Calculations on InGaSb (P6_3/mmc) with hybrid DFT (HSE06) yield a volume per atom of 24.3 Å^3/atom.

With hybrid DFT (HSE06), we obtain for In2Al2N3As (R3m) (remark: doubtful: it includes the strain energy of another functional's geometry) a ΔHf of -0.41 eV atom⁻¹.

Calculations on Au2Ni3 (I4/mmm) (under an applied pressure of 3 GPa) with PBEsol+SOC yield a magnetization M of 0.23 μB/atom.

As measured, CaTa2O6 (Pnma) has a volume of 12.41 Å³/atom (diffraction). Calculations on CaTa2O6 (Imm2) with MACE-MPA-0 (machine-learned potential) yield a volume per atom of 13.5 Å^3/atom.

Calculations on AlB4P3As2 (R3m) (under an applied pressure of 3 GPa) with DFT (r2SCAN) yield a lowest optical phonon frequency at Γ (imaginary shown as negative) of 90.83 cm^-1.

With hybrid DFT (HSE06), we obtain for Nb5Hf (C2/m) (on the lattice of Nb5V) a calculated Eg of 0.00 eV.

With AM05, we obtain for Nb3Ga2 (P4/mbm) a DOS near EF (about ±0.2 eV) of 0.418 states/eV per atom.

Calculations on Ta3NbC2N2 (Pmm2) with r2SCAN-L yield a DOS near EF (about ±0.2 eV) of 0.538 states/eV per atom.

Calculations on ordered Ba2Sb0.5As0.5 (Cmcm) with DFT (r2SCAN) yield a volume per atom of 41.1 Å^3/atom.

Calculations on HfTi2Au (P4/mmm) with WC+SOC yield a DOS near EF (about ±0.2 eV) of 0.975 states/eV per atom and a mean Fermi speed of 2.071 10⁵ m/s.

With MN15-L, we obtain for K2NaIrF6 (Fm-3m) a calculated Eg of 3.21 eV.

Calculations on NbPd2Al (P4/mmm) with DFT (r2SCAN) yield an a-axis length of 2.873 Å, a cell parameter along the c axis of 7.314 Å, a ρ of 9.155 g/cm³, an avg. NN distance rNN of 2.657 Å and an average bond length from Nb to its 12 closest atoms of 2.885 Å.

Calculations on SnHgS2 (C2) with hybrid DFT (HSE06) yield a calculated Eg of 0.56 eV.

Calculations on L10 FePt (P4/mmm) ([100] axis strained uniaxially by +2%) with HSE12s yield a calculated Eg of 0.00 eV.

Calculations on In2Ga3AlN6 (P3m1) with DFT (PBEsol) yield a C13 of 94.25 GPa, a C33 of 343.4 GPa, a C44 of 67.35 GPa, an isotropic Poisson ratio (VRH) of 0.288, an empirically estimated Vickers hardness of 12.42 GPa and a longitudinal wave velocity of the polycrystalline aggregate of 6.746 km s⁻¹.

Calculations on Ca2Co2CSi (C2/m) with hybrid DFT (HSE06) yield a calculated Eg of 0.00 eV.

With r2SCAN+D4, we obtain for Cu3AsSeS3 (R3m) a DOS near EF (about ±0.4 eV) of 0.361 states/eV per atom and an E_mix (ref. Cu3AsS4 and Cu3AsSe4, both P-43m) of 5.141 meV atom⁻¹.

In the lab, CaMg2Sb2 (P-3m1) shows a thermal conductivity of 4.55 W/(m K) (polycrystal, 295 K, laser flash). Calculations on CaMg2Sb2 (P-3m1) with PET-OMAD-S (machine-learned potential) yield an isotropic average of the lattice thermal conductivity tensor at 300 K of 4.617 W m-1 K-1, a lattice contribution to the thermal conductivity normal to the c axis at 300 K of 4.653 W m-1 K-1, a c-axis lattice thermal conductivity at 300 K of 4.545 W m-1 K-1 and an isotopically pure lattice thermal conductivity κ_pure at 300 K, averaged over x, y and z of 4.665 W m-1 K-1.

With hybrid DFT (HSE06), we obtain for AuZrAsO5 (C2/c) an electron band mass of 0.61 mₑ.

With HSE06+D3(BJ), we obtain for Sn2HfS3Se3 (P3m1) a calculated Eg^dir of 1.939 eV, a hole effective mass mh* harmonically averaged over directions of 0.438 mₑ, a VRH shear modulus G of 27.58 GPa, a Hill Young's modulus EH of 68.02 GPa, a C11 of 137.0 GPa and a C12 of 32.85 GPa.

With AM05, we obtain for Ca2NCl (R-3m) a volume per atom of 18.7 Å^3/atom.

With r2SCAN+SOC, we obtain for Zr2VMo3N6 (P312) a calculated Eg of 0.00 eV.

Calculations on Nb4S3Se2Te3 (P3m1) with rVV10 yield a volume per atom of 23.7 Å^3/atom.

Calculations on H2GaCl5 (P1) with rVV10 yield a VRH shear modulus G of 5.18 GPa, a Hill Young's modulus EH of 12.97 GPa and an isotropic Poisson ratio (VRH) of 0.252.